Simulation summary

Formula & Symmetry & Case & experiment & Theory & Calculated bandgap energy [eV] \\
\hline
delafossite GaCuO2 & R-3m & - & band gap 2.55 eV (powder, optical absorption) & HSE06 hybrid DFT & 2.44 \\
Ga$_3$Rh$_4$Sc & #166 & - & - & r2SCAN+SOC & 0.00 \\
CoBa$_3$ & #65 & - & - & r2SCAN+rVV10 & 0.00 \\
Sc4P2SbAsO16 & Immm & - & - & CAM-B3LYP & 5.96 \\
Pb$_2$Fe$_2$Ca$_2$C & #12 & -1.5% biaxial strain in the (001) plane & - & DFT (PBEsol) & 0.00 \\
lead sulphide & #186 & - & PbS (Fm-3m): band gap 0.41 eV (direct) & HSE06 hybrid DFT & 0.78 \\
Li$_2$Au$_2$La & #139 & +1.6% biaxial strain in the (001) plane & - & HSE06 hybrid DFT & 0.00 \\
FeMn$_3$B$_3$C & #6 & - & - & TASK & 0.00 \\